DFT results

trirutile NiTa2O6
functional: PBEsol
highest spin moment of any atom: 1.559 μB
observed: ordered moment = 1.6 μB (for Ni, 1.5 K, neutron powder diffraction)

monoclinic MoGaOI4 (C2, monoclinic)
functional: HSE06
highest spin moment of any atom: 0.681 μB

Ba2SrMnReO8 (R3m)
functional: HSE06
highest spin moment of any atom: 1.644 μB

NaTlFe2Se4 (C2)
functional: PBE0
highest spin moment of any atom: 3.459 μB

hexagonal CuSnO2 (P63/mmc, hexagonal)
functional: r2SCAN
remark: doubtful: two programs disagree under PBEsol
highest spin moment of any atom: 0.787 μB

monoclinic VPb2Br6 (C2/m, monoclinic), cell parameters taken from VPb2I6
functional: HSE06
highest spin moment of any atom: 2.696 μB

trigonal WVS3Te (P3m1, trigonal)
functional: HSE03
highest spin moment of any atom: 1.227 μB

trigonal CaMgVI6 (P312, trigonal), under biaxial strain of +2% in the (0001) plane
functional: HSE06+D3
highest spin moment of any atom: 2.683 μB
E_strain: 4.687 meV per atom
mean in-plane stress (negative in compression): 0.925 GPa

Pb2Fe2OS2F2 (I4/mmm), -3% biaxial strain in the (001) plane
functional: HISS
highest spin moment of any atom: 3.450 μB
E_strain: 19.66 meV per atom
mean in-plane stress (negative in compression): -6.520 GPa

trigonal NaFeO6Br (P312, trigonal), cell parameters taken from NaFeO6I
functional: HSE06
highest spin moment of any atom: 1.950 μB

rhombohedral ZnMoF6 (R-3, rhombohedral)
functional: HISS
highest spin moment of any atom: 1.308 μB

tetragonal Li2MnSnSe4 (I-4, tetragonal), (001) in-plane biaxial strain of +3%, no out-of-plane cell relaxation
functional: RS-DDH
highest spin moment of any atom: 4.549 μB

rhombohedral FrFeF6 (R-3m, rhombohedral), cell parameters taken from FrRuF6
functional: r2SCAN+rVV10
highest spin moment of any atom: 2.413 μB

rhombohedral La2CoNiO6 (R-3, rhombohedral), shear strain of +2.4% between the [11-20] and [1-100] directions
functional: mBEEF
highest spin moment of any atom: 1.493 μB

CuC2N2Se2 (P-1)
functional: HISS
highest spin moment of any atom: 0.621 μB

monoclinic MnC2N2SeS (Cm, monoclinic)
functional: r2SCAN+rVV10
remark: not the ground state
highest spin moment of any atom: 4.173 μB